At the DFT (r2SCAN) level, ThNpF₉ (space group P422) (remark: the magnetic order is undecided) shows a largest atom-resolved magnetic moment of 1.79 μ_B, a saturation magnetisation μ_0M_s of 0.17 T and a lowest energy among non-FM spin configurations, referenced to FM of 0.0 meV per magnetic atom. At the DFT (r2SCAN) level, Mn₂CoNi (space group P4/mmm) shows a largest atom-resolved magnetic moment of 3.42 μ_B, a Fermi-level spin polarization magnitude of 78 % and a lowest energy among non-FM spin configurations, referenced to FM of 125 meV per magnetic atom. At the r2SCAN+U+rVV10 level, MnTiBr₅ (space group P2/c) (remark: the magnetic order is undecided) shows a largest atom-resolved magnetic moment of 4.56 μ_B, a saturation magnetisation μ_0M_s of 0.00 T and a lowest energy among non-FM spin configurations, referenced to FM of 0.0 meV per magnetic atom. At the DFT (r2SCAN) level, CsLuMnS₃ (space group Cmcm) shows a largest atom-resolved magnetic moment of 3.99 μ_B, a saturation magnetisation μ_0M_s of 0.00 T and a lowest energy among non-FM spin configurations, referenced to FM of -92 meV per magnetic atom. As measured, Cs2NaFeCl6 (Fm-3m) has an ordered moment of 3.4 μB (for Fe, 1.5 K, neutron powder diffraction). At the r2SCAN+U+rVV10 level, cesium sodium iron chloride (space group R3m) shows a largest atom-resolved magnetic moment of 4.00 μ_B, a saturation magnetisation μ_0M_s of 0.00 T and a lowest energy among non-FM spin configurations, referenced to FM of -70.3 meV per magnetic atom. At the DFT (r2SCAN) level, MnFeO₃ (space group Pnma) shows a largest atom-resolved magnetic moment of 3.44 μ_B, a saturation magnetisation μ_0M_s of 0.00 T and a lowest energy among non-FM spin configurations, referenced to FM of -292 meV per magnetic atom. At the r2SCAN+U level, α-titanium monoxide shows a largest atom-resolved magnetic moment of 0.74 μ_B and a saturation magnetisation μ_0M_s of 0.00 T. According to r2SCAN+U, MnPd₂F₆ (space group Cmmm) has a largest atom-resolved magnetic moment of 4.19 μ_B, a saturation magnetisation μ_0M_s of 0.00 T and a lowest energy among non-FM spin configurations, referenced to FM of -72 meV per magnetic atom. When InCrO3 (Pnma) is measured, the ordered moment is 2.5 μB (for Cr, at 1.5 K, by neutron diffraction, on a polycrystal). At the DFT (PBE) level, perovskite InCrO₃ shows a largest atom-resolved magnetic moment of 2.32 μ_B, a saturation magnetisation μ_0M_s of 0.00 T and a lowest energy among non-FM spin configurations, referenced to FM of -32 meV per magnetic atom. At the r2SCAN+U level, Cr₂OF₃ (space group C2/c) shows a largest atom-resolved magnetic moment of 2.98 μ_B, a saturation magnetisation μ_0M_s of 0.50 T and a lowest energy among non-FM spin configurations, referenced to FM of -11 meV per magnetic atom. According to DFT (r2SCAN), orthorhombic cobalt ditelluride has a largest atom-resolved magnetic moment of 1.17 μ_B, a saturation magnetisation μ_0M_s of 0.17 T, a Fermi-level spin polarization magnitude of 100 % and a lowest energy among non-FM spin configurations, referenced to FM of 86 meV per magnetic atom. According to DFT (PBE), Ce4B2N5 (space group C2/m) has a largest atom-resolved magnetic moment of 0.37 μ_B, a saturation magnetisation μ_0M_s of 0.13 T, a Fermi-level spin polarization magnitude of 41 % and a lowest energy among non-FM spin configurations, referenced to FM of 1 meV per magnetic atom. According to DFT (r2SCAN), NaReO₃ (space group Fd-3m) has a largest atom-resolved magnetic moment of 0.95 μ_B, a saturation magnetisation μ_0M_s of 0.35 T, a Fermi-level spin polarization magnitude of 100 % and a lowest energy among non-FM spin configurations, referenced to FM of 33 meV per magnetic atom. According to DFT (r2SCAN), CaCo₂Sb₂ (space group I4/mmm) has a largest atom-resolved magnetic moment of 0.97 μ_B, a saturation magnetisation μ_0M_s of 0.21 T, a Fermi-level spin polarization magnitude of 1 % and a lowest energy among non-FM spin configurations, referenced to FM of 9 meV per magnetic atom. According to DFT (r2SCAN), Y2Mn2AsPO2 (space group P4mm) has a largest atom-resolved magnetic moment of 3.66 μ_B, a saturation magnetisation μ_0M_s of 0.00 T and a lowest energy among non-FM spin configurations, referenced to FM of -510 meV per magnetic atom. In experiments on TlNiF3 (6H, P63/mmc), the saturation moment per atom is 0.084 μB (77 K). According to r2SCAN+U, cubic perovskite TlNiF₃ has a largest atom-resolved magnetic moment of 1.75 μ_B, a saturation magnetisation μ_0M_s of 0.00 T and a lowest energy among non-FM spin configurations, referenced to FM of -60 meV per magnetic atom.